Calculated properties

ZnVTeO₆ [C2/c] | HSE06 hybrid DFT | magnitude of the largest V magnetic moment within atomic spheres: 0.79 Bohr magnetons
RhF₃ [Cmc2₁] | r2SCAN meta-GGA | atomic volume: 13.3 Å^3/atom; vs expt.: RhF3 (R-3c): volume 11.64 Å³/atom (diffraction)